First-principles data

Compound & Space group & System & experiment & Functional & Result \\
\hline
CdSnO3 & C2/m & -0.8% biaxial strain in the (100) plane & unstrained CdSnO3 (perovskite type, Pnma): density 7.615 g/cm³ (X-ray cell volume) & DFT (PBEsol) & unit cell dimension a 12.06 Å; unit-cell edge length b 3.231 Å; unit-cell edge length c 7.280 Å; volumetric mass density 6.824 g cm⁻³; mean nearest-neighbour (NN) spacing 2.057 Å; min. O–1NN distance 1.992 Å \\
WMoSi$_{4}$ & C2/m, monoclinic & - & - & DFT-LDA & unit cell dimension a 8.406 Å; unit-cell edge length b 3.182 Å; unit-cell edge length c 6.363 Å; volumetric mass density 8.267 g cm⁻³; mean nearest-neighbour (NN) spacing 2.577 Å; angle between the a and c axes of the conventional cell 112.2 ° \\
LuAlO3 & I4/mcm & - & LuAlO3 (perovskite, Pnma): density 8.3 g/cm³ (single crystal, Ce-activated) & DFT (PBE) & unit cell dimension a 5.200 Å; unit-cell edge length c 7.371 Å; volumetric mass density 8.329 g cm⁻³; mean nearest-neighbour (NN) spacing 1.955 Å \\
InGa$_{3}$Al$_{2}$Sb$_{6}$ & Cm, monoclinic & -0.8% uniaxial deformation along [010] & - & DFT (PBEsol) & unit cell dimension a 22.82 Å; unit-cell edge length b 4.352 Å; unit-cell edge length c 7.613 Å; volumetric mass density 5.170 g cm⁻³; mean nearest-neighbour (NN) spacing 2.660 Å; min. Sb–1NN distance 2.622 Å \\
Ni$_{2}$GeSi & Pmn2$_{1}$, orthorhombic & -2.4% uniaxial deformation along [001] & - & DFT (PBE) & unit cell dimension a 3.436 Å; unit-cell edge length b 5.342 Å; unit-cell edge length c 5.603 Å; volumetric mass density 7.043 g cm⁻³; mean nearest-neighbour (NN) spacing 2.320 Å; min. Ge–1NN distance 2.365 Å \\
Ti$_{3}$Co$_{2}$NiSi$_{3}$ & Amm2, orthorhombic & -1.5% uniaxial deformation along [100] & - & DFT (PBEsol) & unit cell dimension a 3.613 Å; unit-cell edge length b 10.38 Å; unit-cell edge length c 6.039 Å; volumetric mass density 5.931 g cm⁻³; mean nearest-neighbour (NN) spacing 2.391 Å; min. Ti–1NN distance 2.535 Å \\
Mg3Fe4Al2 & P-1 & - & - & DFT (PBE) & unit cell dimension a 5.009 Å; unit-cell edge length b 5.009 Å; unit-cell edge length c 12.22 Å \\
TaMoSe$_{4}$ & P2/m, monoclinic & under an applied pressure of 1.5 GPa & - & rev-vdW-DF2 & unit cell dimension a 5.834 Å; unit-cell edge length b 3.379 Å; unit-cell edge length c 6.199 Å; volumetric mass density 8.056 g cm⁻³; mean nearest-neighbour (NN) spacing 2.567 Å; min. Se–1NN distance 2.557 Å \\
CrTiHfN3 & P3m1 & -2.4% uniaxial strain along [0001] & - & DFT (PBEsol) & unit cell dimension a 3.085 Å; unit-cell edge length c 6.977 Å; volumetric mass density 9.248 g cm⁻³; mean nearest-neighbour (NN) spacing 2.103 Å; min. Cr–1NN distance 2.044 Å; distance from Cr to its farthest first-shell neighbor 2.096 Å \\
Mg$_{8}$GdNi$_{4}$ & I4/mmm, tetragonal & - & - & PBE+U & unit cell dimension a 9.255 Å; unit-cell edge length c 5.368 Å \\
Se (elemental selenium) & Pmma, orthorhombic & - & Se (hexagonal-rhombohedral (grey, metallic), P3121): density 4.82 g/cm³ & DFT (PBEsol) & unit cell dimension a 7.902 Å; unit-cell edge length b 2.775 Å; unit-cell edge length c 3.981 Å; volumetric mass density 6.008 g cm⁻³; mean nearest-neighbour (NN) spacing 2.664 Å; min. Se–1NN distance 2.664 Å \\
TiNbCo$_{4}$ & F$\bar{4}$3m, cubic & biaxial ε$_{∥}$ = +3.6%, (111) plane & - & DFT (PBEsol) & unit cell dimension a 6.718 Å; volumetric mass density 8.266 g cm⁻³; mean nearest-neighbour (NN) spacing 2.446 Å; min. Nb–1NN distance 2.713 Å; distance from Nb to its farthest first-shell neighbor 2.933 Å; out-of-plane strain normal to (111) -2.317 % \\
CdZnGa4O8 & C2/m & - & - & DFT (PBE) & unit cell dimension a 10.41 Å; unit-cell edge length b 6.151 Å; unit-cell edge length c 5.995 Å; volumetric mass density 6.114 g cm⁻³; mean nearest-neighbour (NN) spacing 1.961 Å; angle between the a and c axes of the conventional cell 124.2 ° \\
GeSi$_{11}$ & Cm, monoclinic & biaxial ε$_{∥}$ = +1.2%, (001) plane & - & DFT (PBE) & unit cell dimension a 13.04 Å; unit-cell edge length b 3.936 Å; unit-cell edge length c 10.93 Å; volumetric mass density 2.500 g cm⁻³; mean nearest-neighbour (NN) spacing 2.382 Å; min. Ge–1NN distance 2.423 Å \\
AgInSTe & P1 & - & - & DFT (PBE) & unit cell dimension a 7.536 Å; unit-cell edge length b 7.544 Å; unit-cell edge length c 8.842 Å; volumetric mass density 5.318 g cm⁻³; mean nearest-neighbour (NN) spacing 2.605 Å \\
GaAl$_{3}$N$_{4}$ & P$\bar{4}$3m, cubic & under an applied pressure of 4 GPa & - & DFT (PBEsol) & unit cell dimension a 4.378 Å; volumetric mass density 4.089 g cm⁻³; mean nearest-neighbour (NN) spacing 1.890 Å \\
SnSi$_{4}$ & R3m, rhombohedral & - & - & DFT (PBEsol) & unit cell dimension a 3.993 Å; unit-cell edge length c 49.16 Å; volumetric mass density 3.391 g cm⁻³; mean nearest-neighbour (NN) spacing 2.394 Å \\
Li4TaCo3O8 & R-3m & -3% uniaxial strain along [0001] & - & DFT (PBEsol) & unit cell dimension a 5.859 Å; unit-cell edge length c 14.23 Å; volumetric mass density 6.044 g cm⁻³; mean nearest-neighbour (NN) spacing 2.017 Å; min. Li–1NN distance 2.049 Å; distance from Li to its farthest first-shell neighbor 2.142 Å \\
theta-tantalum mononitride & - & biaxial ε$_{∥}$ = +1.5%, (0001) plane & unstrained TaN (P-6m2): a = 2.938, c = 2.883 Å (diffraction); unstrained TaN (hexagonal, P-62m): density 14.1 g/cm³ (directly measured, not X-ray density) & DFT (PBE) & unit cell dimension a 2.996 Å; unit-cell edge length c 2.885 Å; volumetric mass density 14.43 g cm⁻³; mean nearest-neighbour (NN) spacing 2.252 Å; min. Ta–1NN distance 2.252 Å; distance from Ta to its farthest first-shell neighbor 2.252 Å \\
Au$_{2}$AgIn$_{2}$ & P3m1, trigonal & biaxial ε$_{∥}$ = +3%, (0001) plane & - & PBE+D3(BJ) & unit cell dimension a 3.136 Å; unit-cell edge length c 24.13 Å; volumetric mass density 11.82 g cm⁻³; mean nearest-neighbour (NN) spacing 2.916 Å; min. Au–1NN distance 2.834 Å; distance from Au to its farthest first-shell neighbor 3.136 Å \\
CoCuAl & F$\bar{4}$3m, cubic & - & - & DFT (PBEsol) & unit cell dimension a 5.465 Å; volumetric mass density 6.082 g cm⁻³; mean nearest-neighbour (NN) spacing 2.367 Å \\
BaSrTi$_{2}$O$_{6}$ (BST 50/50) & P4/mmm, tetragonal & - & - & DFT (r2SCAN) & unit cell dimension a 3.956 Å; unit-cell edge length c 7.909 Å; volumetric mass density 5.589 g cm⁻³; mean nearest-neighbour (NN) spacing 2.130 Å; min. O–1NN distance 1.940 Å; distance from O to its farthest first-shell neighbor 2.015 Å \\
SnBiSbTe4 & R3m & - & - & rev-vdW-DF2 & unit cell dimension a 4.407 Å; unit-cell edge length c 41.60 Å; volumetric mass density 6.835 g cm⁻³; mean nearest-neighbour (NN) spacing 3.105 Å \\
LiMnAsO4 & I-4 & -1.6% uniaxial strain along [001] & - & DFT (PBE) & unit cell dimension a 5.013 Å; unit-cell edge length c 7.824 Å; volumetric mass density 3.391 g cm⁻³; mean nearest-neighbour (NN) spacing 1.819 Å; min. O–1NN distance 1.727 Å; distance from O to its farthest first-shell neighbor 1.727 Å \\